Compound; Space group; System; Functional; Remark; Result; lab value
CuPt-type Ga2SbAs; -; -; SCAN; doubtful; mean density of states in a window of roughly ±0.2 eV centred on EF 0.017 states/eV per atom; -
HfSTe; P-3m1; -; r2SCAN; -; mean density of states in a window of roughly ±0.2 eV centred on EF 0.247 states/eV per atom; -
Cd4Te3Se; R3m; -; PBE; -; mean density of states in a window of roughly ±0.2 eV centred on EF 0.387 states/eV per atom; -
orthorhombic platinum sulfide (PtS2); Pnnm; -; PBEsol; -; mean density of states in a window of roughly ±0.2 eV centred on EF 0.443 states/eV per atom; -
TiMoN; I41md; -; PBEsol; -; mean density of states in a window of roughly ±0.2 eV centred on EF 0.812 states/eV per atom; -
CuHfN2; P3m1; -; PBE; -; "mean density of states in a window of roughly ±0.2 eV centred on EF 0.883 states/eV per atom; average Fermi velocity 2.439 10⁵ m/s; GH 64.78 GPa; Young's modulus (Voigt–Reuss–Hill average) 173.8 GPa; second-order elastic constant C11 318.5 GPa; second-order elastic constant C12 143.1 GPa"; -
NbCrCN; P3m1; +2% biaxial strain in the (11-20) plane; WC; -; mean density of states in a window of roughly ±0.2 eV centred on EF 0.204 states/eV per atom; -
GaAlNP; Pmm2; -; r2SCAN+D3(BJ); doubtful; mean density of states in a window of roughly ±0.2 eV centred on EF 0.017 states/eV per atom; -
orthorhombic Ga3AlN2As2; Cmm2; -; PBEsol+SOC; -; mean density of states in a window of roughly ±0.2 eV centred on EF 0.130 states/eV per atom; -
rhombohedral Sc2OSeTe; R3m; -; PBE+D3(BJ); -; mean density of states in a window of roughly ±0.2 eV centred on EF 0.157 states/eV per atom; -
orthorhombic tantalum niobium phosphide (TaNb2P3); Immm; -; PBEsol; -; mean density of states in a window of roughly ±0.2 eV centred on EF 0.680 states/eV per atom; -
tetragonal HgGe4S5; I4/mmm; -; vdW-DF-C09; -; mean density of states in a window of roughly ±0.2 eV centred on EF 0.127 states/eV per atom; -
cubic Pd; Fm-3m; -; r2SCAN; -; "mean density of states in a window of roughly ±0.2 eV centred on EF 2.061 states/eV per atom; average Fermi velocity 2.927 10⁵ m/s"; -
orthorhombic tantalum niobium carbide (TaNb2C3); Immm; -; PBEsol; -; mean density of states in a window of roughly ±0.2 eV centred on EF 0.336 states/eV per atom; -
cubic NiO; -; -; TPSS; not the ground state; "mean density of states in a window of roughly ±0.2 eV centred on EF 0.266 states/eV per atom; average Fermi velocity 2.473 10⁵ m/s; spin polarization ratio near the Fermi energy 19.23 %; largest atomic spin magnetic moment 1.605 Bohr magnetons"; ordered moment 1.8 μB (for Ni, antiferromagnetic)
MnAl; Pm-3m; on the lattice of MnRh; LDA; -; "mean density of states in a window of roughly ±0.2 eV centred on EF 1.104 states/eV per atom; average Fermi velocity 2.568 10⁵ m/s; spin polarization ratio near the Fermi energy -81.51 %; largest atomic spin magnetic moment 1.781 Bohr magnetons"; unstrained MnAl (τ, P4/mmm): ordered moment 1.94 μB (for Mn)
hexagonal zirconium nickel telluride (Zr6NiTe2); P-62m; +1.2% biaxial strain in the (0001) plane; LAK; -; mean density of states in a window of roughly ±0.2 eV centred on EF 0.526 states/eV per atom; -
MnBi; P63/mmc; +2.4% biaxial strain in the (0001) plane; rVV10; -; "mean density of states in a window of roughly ±0.2 eV centred on EF 0.469 states/eV per atom; average Fermi velocity 5.386 10⁵ m/s; spin polarization ratio near the Fermi energy 7.30 %; largest atomic spin magnetic moment 3.510 Bohr magnetons; average in-plane stress (tensile positive) 2.125 GPa"; unstrained MnBi (low-temperature phase (LTP), P63/mmc): ordered moment 3.8 μB (for Mn, low temperature, approximate, neutron scattering)
Ru3Ir; Pmm2; +0.75% biaxial strain in the (010) plane; r2SCAN; -; "mean density of states in a window of roughly ±0.2 eV centred on EF 0.793 states/eV per atom; average Fermi velocity 5.934 10⁵ m/s; strain-induced change in total energy 3.337 meV atom⁻¹; average in-plane stress (tensile positive) 5.286 GPa"; -
trigonal intermetallic Ga2AlBi3; P-3m1; -; PBE; doubtful: the k-mesh, or the interpolation on it, may be too coarse; mean density of states in a window of roughly ±0.2 eV centred on EF 0.542 states/eV per atom; -
cubic iron silicide (Fe3Si); Fm-3m; -; PBEsol; -; "mean density of states in a window of roughly ±0.2 eV centred on EF 0.830 states/eV per atom; average Fermi velocity 2.204 10⁵ m/s; spin polarization ratio near the Fermi energy 4.00 %; largest atomic spin magnetic moment 2.450 Bohr magnetons"; ordered moment 1.35 μB (DO3 ordered, for Fe, polarized neutron diffraction)
Zr2Nb3N5; I4/mmm; -; r2SCAN; -; mean density of states in a window of roughly ±0.2 eV centred on EF 0.397 states/eV per atom; -
Ni; Fm-3m; -; rSCAN; -; "mean density of states in a window of roughly ±0.2 eV centred on EF 1.253 states/eV per atom; average Fermi velocity 3.514 10⁵ m/s; spin polarization ratio near the Fermi energy -77.19 %; largest atomic spin magnetic moment 0.809 Bohr magnetons"; ordered moment 0.6 μB (for Ni, reduced to saturation at 0 K)
tetragonal intermetallic TaOsInZn; P4mm; at 8 GPa; PBE; -; "mean density of states in a window of roughly ±0.2 eV centred on EF 0.638 states/eV per atom; average Fermi velocity 4.403 10⁵ m/s"; -
Ti2CdP2; P4mm; at 10 GPa; r2SCAN; -; mean density of states in a window of roughly ±0.2 eV centred on EF 0.794 states/eV per atom; -
rhombohedral niobium vanadium arsenide (Nb3V3As2); R32; -; LDA; doubtful; mean density of states in a window of roughly ±0.2 eV centred on EF 0.533 states/eV per atom; -
rhombohedral intermetallic Co2AgCu; R3m; +2% biaxial strain in the (0001) plane; PBEsol; -; "mean density of states in a window of roughly ±0.2 eV centred on EF 0.629 states/eV per atom; average Fermi velocity 4.447 10⁵ m/s; spin polarization ratio near the Fermi energy -50.64 %; largest atomic spin magnetic moment 1.686 Bohr magnetons; strain-induced change in total energy 10.54 meV atom⁻¹; average in-plane stress (tensile positive) 6.424 GPa"; -
tetragonal barium indium vanadium oxide (Ba2InVO6); P4/mmm; -; PBE; -; mean density of states in a window of roughly ±0.2 eV centred on EF 0.102 states/eV per atom; -
bcc Al; -; -; rSCAN; -; "mean density of states in a window of roughly ±0.2 eV centred on EF 0.385 states/eV per atom; energy relative to the P63/mmc phase 101.3 meV atom⁻¹"; -
orthorhombic Ca4Bi2PN; Amm2; on the lattice of Sr4Bi2PN; r2SCAN; -; mean density of states in a window of roughly ±0.2 eV centred on EF 0.185 states/eV per atom; -
ScNbSi2; Pmc21; -1.5% biaxial strain in the (001) plane, other dimensions held; PBE; -; "mean density of states in a window of roughly ±0.2 eV centred on EF 0.258 states/eV per atom; strain-induced change in total energy 8.609 meV atom⁻¹; average in-plane stress (tensile positive) -5.585 GPa"; -
hexagonal intermetallic IrRhPt6; P-6m2; -; rev-vdW-DF2; -; mean density of states in a window of roughly ±0.2 eV centred on EF 1.854 states/eV per atom; -